Computed values

Cd2SSe (space group R-3m)
functional: LDA
remark: doubtful: it includes the strain energy of another functional's geometry
energy of formation: -0.57 eV/atom

PbSrSn2O6 (space group Pmm2)
functional: PBEsol
remark: doubtful: it includes the strain energy of another functional's geometry
energy of formation: -1.92 eV/atom

CrSiTe3, sheet
functional: HSE03
calculated band gap: 0.98 eV

GeZrTi2O8 (space group Cmm2)
functional: PBEsol
density: 5.000 g/cm³
mean distance to the nearest neighbour: 1.936 Å
lattice constant a: 6.492 Å
lattice constant b: 6.571 Å
lattice constant c: 6.035 Å
mean distance from the Ge site to its 6 nearest neighbours: 1.920 Å

Ti5NbC3N3 (space group Cm), -2.4% uniaxial strain along [100], other dimensions held
functional: r2SCAN
density of states within about 0.4 eV of the Fermi level: 0.316 states/eV per atom
energy relative to the unstrained cell: 10.44 meV/atom
uniaxial stress, positive in tension: -13.63 GPa

Cs2PbSnBr6 (space group P4/m), external pressure of 4 GPa
functional: LDA
calculated band gap: 0.24 eV

SnHfO4 (space group Cmmm)
functional: LDA
remark: without LO-TO splitting
top optical phonon: 778 cm-1

TaMo3S8 (space group Imm2), +1% uniaxial strain along [001], other dimensions held
functional: PBE+D3(BJ)
remark: doubtful
density of states within about 0.4 eV of the Fermi level: 0.227 states/eV per atom

cubic perovskite caesium lead chloride
functional: PBE
bulk modulus: 22 GPa
measured: bulk modulus = 20.5 GPa (cubic perovskite, single crystal, 323 K, adiabatic, Hill average from single-crystal elastic constants, ultrasonic pulse)

ordered PdNiSi0.5Ge1.5 (space group Pm), biaxially strained by +2.4% in the (001) plane
functional: PBE
density of states within about 0.2 eV of the Fermi level: 0.303 states/eV per atom
energy relative to the unstrained cell: 8.626 meV/atom
mean in-plane stress, positive in tension: 3.671 GPa

wurtzite aluminium antimonide (space group P6_3mc)
functional: PBE
volume: 30.0 Å³/atom
measured: AlSb (F-43m): volume = 28.86 Å³/atom (diffraction)

Ru5GeSi2 (space group P2/m)
functional: r2SCAN
remark: doubtful: the average over energy may be far from the value at the Fermi level itself, and can even change the other way
density of states within about 0.4 eV of the Fermi level: 0.717 states/eV per atom

CdIn (space group Pmmn), biaxially strained by -1.5% in the (001) plane
functional: PBEsol
longest distance from In to its first shell of neighbours: 3.449 Å
strain normal to the (001) plane: 2.531 %

Cs2MnTe2 (space group Ibam), -4.5% uniaxial strain along [010]
functional: LDA
largest spin moment on one atom: 4.679 μB

alpha-elemental tin
functional: CHGNet 0.3.0 (machine-learned potential)
volume: 36.9 Å³/atom
measured: volume = 34.19 Å³/atom (diffraction)

zinc-blende MnN (space group F-43m)
functional: PBEsol
volume: 9.3 Å³/atom

HfTiW4 (space group F-43m)
functional: PBE
energy of formation: -0.07 eV/atom

ordered W0.5Mo0.5S0.5Te1.5 (space group P3m1)
functional: rev-vdW-DF2
calculated band gap: 0.44 eV

Sn3STe2 (space group I4/mmm)
functional: PET-MAD-S 1.6 (machine-learned potential)
remark: without LO-TO splitting
top optical phonon: 130 cm-1

LaSbRu2O6 (space group R3)
functional: PBE
volume: 12.4 Å³/atom

Co3Au3Sn2 (space group P-6m2), biaxially strained by -1.5% in the (0001) plane
functional: PBEsol
volume: 15.4 Å³/atom

ordered Sr0.5Ba0.5ZrO3 (space group P4/mmm)
functional: PBE
volume: 14.9 Å³/atom

MoSeTe, 2D sheet
functional: PBE
remark: doubtful
mean electron mass: 0.65 m_e

Co (space group Fm-3m)
functional: r2SCAN+rVV10
volume: 10.7 Å³/atom
measured: volume = 11.13 Å³/atom (diffraction)